{"formula": "CuMg4O5", "sg": "Pnnm", "case": "(510) surface", "xc": "r2SCAN+U", "surface energy γ [J m-2]": 0.99}
{"formula": "Ti4Sb2O", "sg": "I4/mmm", "xc": "r²SCAN", "maximum local moment m_max [μB]": 0.86, "μ_0M_s [T]": 0.00, "abs((N_↑ − N_↓)/(N_↑ + N_↓)) at E_F [%]": 1, "energy of the lowest non-ferromagnetic order relative to the ferromagnetic state [meV per magnetic atom]": -42}
{"formula": "Ti2ON2", "sg": "P1", "xc": "the study of doping limits (r2SCAN, against HSE06's band edges)", "n-type doping limit below the conduction band minimum [eV]": 0.04, "p-type doping limit relative to the valence band maximum [eV]": 1.99}
{"formula": "Cs2Au", "sg": "P63/mmc", "xc": "r2SCAN+rVV10", "mean atomic volume [Å³ per atom]": 63.6}
{"formula": "marcasite-type RuSb2", "xc": "r²SCAN", "crystallographic density D_x [g/cm3]": 8.87, "energy relative to the most stable decomposition products [meV atom⁻¹]": -139, "atomization energy per atom [eV/atom]": 4.08, "measured": "density = 9.063 g/cm³ (loellingite, 298 K)"}
{"formula": "copper gallium aluminum oxide Cu5Ga2Al3O10", "sg": "C2/m", "xc": "the study of doping limits (r2SCAN, against HSE06's band edges)", "p-type doping limit relative to the valence band maximum [eV]": -0.75, "n-type doping limit below the conduction band minimum [eV]": 1.29}
{"formula": "CdMnTeO6", "sg": "P312", "xc": "r2SCAN+U", "mean atomic volume [Å³ per atom]": 11.9}
{"formula": "Al5As3S3(1 0 0) surface", "sg": "Pna2_1", "xc": "r2SCAN+rVV10", "surface energy γ [J m-2]": 0.81}
{"formula": "beta-HgS", "sg": "F-43m", "xc": "r2SCAN+rVV10", "mean atomic volume [Å³ per atom]": 25.6, "measured": "volume = 25.05 Å³/atom (diffraction)"}
{"formula": "potassium manganese germanide KMn5Ge3", "sg": "P4/mmm", "xc": "r²SCAN", "K_0 [GPa]": 50}
{"formula": "copper oxide CuO", "sg": "P-1", "xc": "r2SCAN+U+rVV10", "maximum local moment m_max [μB]": 0.68, "μ_0M_s [T]": 0.00, "energy of the lowest non-ferromagnetic order relative to the ferromagnetic state [meV per magnetic atom]": -61, "measured": "CuO (C2/c): ordered moment = 0.65 μB (for Cu)"}
{"formula": "NaLiNdCuOSeS", "sg": "Pmmn", "xc": "r2SCAN+rVV10", "remark": "4f levels left out", "theoretical electronic band gap [eV]": 1.92}